Simulation summary

Task: estimate the GGA-PBEsol result for a P<sub>Ge</sub> center (site 5 of 7) in Ge<sub>7</sub>C (space group P3m1, No. 156) (1 out of 28).
Answer: lattice constant a 3.826 Å, lattice constant c 12.64 Å, mean distance from the doped site to its nearest neighbour 1.854 Å and change in volume per atom -0.495 %

Task: estimate the GGA-PBE result for GeSiCSn (space group R3m, No. 160).
Answer: lattice constant a 3.723 Å and lattice constant c 38.04 Å

Q: What does GGA-PBE give for a Se<sub>Br</sub> center (site 2 of 2) in Cs<sub>2</sub>SnBr<sub>3</sub>I<sub>3</sub> (space group Fmm2, No. 42) (1 out of 12)?
A: The lattice constant a is 11.56 Å, the lattice constant b is 11.92 Å, the lattice constant c is 11.68 Å, the mean distance from the doped site to its nearest neighbour is 2.563 Å and the change in volume per atom is 0.572 %.

Q: What does GGA-PBE give for an In<sub>Zr</sub> center in cubic barium zirconate (1 out of 8)?
A: The lattice constant a is 4.237 Å, the mean distance from the doped site to its 6 nearest neighbours is 2.177 Å and the change in volume per atom is 0.631 %.

Task: estimate the r²SCAN result for Zr<sub>2</sub>Fe (space group I4/mcm, No. 140).
Answer: lattice constant a 6.226 Å, lattice constant c 5.748 Å, density 7.104 g/cm³, mean distance to the nearest neighbour 2.698 Å and shortest distance between two atoms 2.698 Å
Measurements on it find a = 6.369, c = 5.591 Å (powder X-ray diffraction).

Task: estimate the PBE+D3(BJ) result for WTeS (space group C2/m, No. 12).
Answer: lattice constant a 26.93 Å, lattice constant b 3.317 Å, lattice constant c 5.669 Å, density 9.073 g/cm³, mean distance to the nearest neighbour 2.502 Å and β of the conventional cell 96.77 °

Task: estimate the DFT-LDA result for a Sb<sub>Sn</sub> center in SnSiGe<sub>2</sub> (space group P-4m2, No. 115) (doped with 25% antimony).
Answer: lattice constant a 4.078 Å, lattice constant c 5.837 Å, mean distance from the doped site to its 4 nearest neighbours 2.646 Å and change in volume per atom 1.020 %

Task: estimate the GGA-PBE result for Ga<sub>3</sub>Al<sub>3</sub>As<sub>2</sub>PSb<sub>3</sub> (space group P31m, No. 157).
Answer: lattice constant a 7.239 Å, lattice constant c 6.906 Å, density 4.430 g/cm³, mean distance to the nearest neighbour 2.502 Å and shortest distance between two atoms 2.408 Å

Task: estimate the GGA-PBE result for ZnSiN2 (space group P3m1).
Answer: lattice constant a 3.073 Å and lattice constant c 5.271 Å

Task: estimate the GGA-PBEsol result for a Br<sub>Te</sub> center in a sheet of hafnium silicon telluride (at an equibiaxial in-plane strain of +0.5%, 1 of every 8 replaced).
Answer: lattice constant a 3.636 Å, height between the outermost atoms 6.916 Å, mean distance from the doped site to its 4 nearest neighbours 2.860 Å and change in area per atom 0.000 %

Q: What does GGA-PBE give for AuAg<sub>3</sub> (space group R-3m, No. 166)?
A: The lattice constant a is 2.940 Å, the lattice constant c is 28.58 Å, the density is 12.12 g/cm³, the mean distance to the nearest neighbour is 2.921 Å and the shortest distance between two atoms is 2.917 Å.

Q: What does GGA-PBEsol give for a C<sub>N</sub> center (next to 3 Ge) in Ge<sub>3</sub>Si<sub>3</sub>N<sub>8</sub> (space group P-6, No. 174) (1 out of 16)?
A: The lattice constant a is 7.924 Å, the lattice constant c is 2.991 Å, the mean distance from the doped site to its 3 nearest neighbours is 1.896 Å and the change in volume per atom is 1.006 %.

Task: estimate the r²SCAN result for Sb substituting for Si (next to 5 Pd and 4 Pt) in Pt2Pd4Si3 (space group Amm2) (8.33% Sb).
Answer: lattice constant a 3.643 Å, lattice constant b 11.28 Å, lattice constant c 6.451 Å, mean distance from the doped site to its 9 nearest neighbours 2.641 Å and change in volume per atom 2.516 %

Task: estimate the GGA-PBEsol result for TiCrN<sub>2</sub> (space group P4/mmm, No. 123).
Answer: lattice constant a 2.940 Å and lattice constant c 4.132 Å

Q: What does PBE+D3(BJ) give for TiCl4 (space group P2/c)?
A: The lattice constant a is 6.110 Å, the lattice constant b is 7.215 Å, the lattice constant c is 5.912 Å, the density is 2.540 g/cm³, the mean distance to the nearest neighbour is 2.256 Å and the β of the conventional cell is 107.9 °.
Experiment gives TiCl4 (phase not stated) a density of 2.06 g/cm³ (194 K).

Task: estimate the GGA-PBEsol result for Hg2Mg3S4Se (space group R3m).
Answer: lattice constant a 4.116 Å, lattice constant c 49.87 Å, density 4.639 g/cm³, mean distance to the nearest neighbour 2.493 Å and shortest distance between two atoms 2.445 Å

Task: estimate the GGA-PBEsol result for rock-salt potassium fluoride.
Answer: lattice constant a 5.292 Å
Experimentally, it has a = 5.34 Å (298 K, x-ray diffraction).

Q: What does GGA-PBEsol give for a Cu<sub>Ni</sub> center in L10 NiFe (space group P4/mmm, No. 123) (doped with 25% copper)?
A: The lattice constant a is 2.468 Å, the lattice constant c is 3.579 Å, the mean distance from the doped site to its 12 nearest neighbours is 2.489 Å and the change in volume per atom is 1.338 %.

Q: What does GGA-PBEsol give for B27 titanium monosilicide?
A: The lattice constant a is 6.454 Å, the lattice constant b is 3.621 Å, the lattice constant c is 4.964 Å, the density is 4.349 g/cm³, the mean distance to the nearest neighbour is 2.467 Å and the shortest distance between two atoms is 2.391 Å.
When TiSi (Pnma) is measured, a = 6.55, b = 3.64, c = 4.99 Å (published cell of synthetic TiSi, on the paper's own axes) and the density is 4.34 g/cm³ (FeB type).

Task: estimate the r²SCAN+D3(BJ) result for Cl substituting for S (site 3 of 3) in HfZrS3Se (space group P3m1) (1 in 12).
Answer: lattice constant a 3.658 Å, lattice constant c 11.94 Å, mean distance from the doped site to its 3 nearest neighbours 2.673 Å and change in volume per atom -0.318 %

Task: estimate the r²SCAN result for SiSb<sub>2</sub>O<sub>7</sub> (space group P6<sub>3</sub>/m, No. 176).
Answer: lattice constant a 5.049 Å, lattice constant c 13.16 Å, density 4.385 g/cm³, mean distance to the nearest neighbour 1.811 Å and mean distance from Sb to its 4 nearest neighbours 1.879 Å

Task: estimate the GGA-PBEsol result for an Al<sub>Co</sub> center in CoCu (space group R-3m, No. 166) (doped with 12.5% aluminum).
Answer: lattice constant a 2.474 Å, lattice constant c 12.49 Å, mean distance from the doped site to its 12 nearest neighbours 2.509 Å and change in volume per atom 1.473 %

Q: What does GGA-PBEsol give for Pt<sub>3</sub>Au<sub>2</sub>Ag (space group Amm2, No. 38)?
A: The lattice constant a is 4.762 Å, the lattice constant b is 2.772 Å, the lattice constant c is 14.43 Å, the density is 18.95 g/cm³, the mean distance to the nearest neighbour is 2.767 Å and the mean distance from Pt to its 12 nearest neighbours is 2.822 Å.

Q: What does GGA-PBEsol give for Heusler LaCu<sub>2</sub>In?
A: The lattice constant a is 6.775 Å, the density is 8.134 g/cm³, the mean distance to the nearest neighbour is 2.934 Å and the shortest distance between two atoms is 2.934 Å.
In the lab, it shows a = 6.845 Å (MnCu2Al type).

Task: estimate the GGA-PBEsol result for SnSi<sub>3</sub> (space group P3m1, No. 156).
Answer: lattice constant a 4.015 Å, lattice constant c 6.671 Å, density 3.619 g/cm³, mean distance to the nearest neighbour 2.418 Å and mean distance from Si to its 4 nearest neighbours 2.454 Å

Q: What does DFT-LDA give for BST50 (space group Cm, No. 8)?
A: The lattice constant a is 5.529 Å, the lattice constant b is 5.526 Å and the lattice constant c is 7.807 Å.

Task: estimate the PBE+D3(BJ) result for Mo substituting for W in 2H-WS2 (space group P63/mmc) (under +2.4% of biaxial strain in the (0001) plane, 1 in 8).
Answer: lattice constant a 3.229 Å, lattice constant c 12.02 Å, mean distance from the doped site to its 6 nearest neighbours 2.424 Å and change in volume per atom -0.083 %

Q: What does r²SCAN give for a Ba<sub>Na</sub> center in monoclinic sodium hydroxide (doped with 25% barium)?
A: The lattice constant a is 3.677 Å, the lattice constant b is 3.678 Å, the lattice constant c is 7.593 Å, the mean distance from the doped site to its 11 nearest neighbours is 2.818 Å and the change in volume per atom is 62.01 %.

Q: What does r²SCAN give for a Nb<sub>Mo</sub> center in W<sub>2</sub>MoSi<sub>6</sub> (space group C222, No. 21) (1 out of 4)?
A: The lattice constant a is 4.606 Å, the lattice constant b is 7.971 Å, the lattice constant c is 6.577 Å, the mean distance from the doped site to its 10 nearest neighbours is 2.631 Å and the change in volume per atom is 0.669 %.

Task: estimate the GGA-PBE result for a (110)-oriented film of gallium arsenide (with a thickness of about 10 Å).
Answer: lattice constant a 4.079 Å, lattice constant b 5.768 Å, mean distance to the nearest neighbour 2.477 Å and height between the outermost atoms 8.578 Å

Q: What does DFT-LDA give for In substituting for Cd in rock-salt CdS (space group Fm-3m) (1 in 16)?
A: The lattice constant a is 5.347 Å, the mean distance from the doped site to its 6 nearest neighbours is 2.644 Å and the change in volume per atom is 0.392 %.

Q: What does GGA-PBEsol give for Pb2SSe (space group R-3m)?
A: The lattice constant a is 4.244 Å and the lattice constant c is 20.79 Å.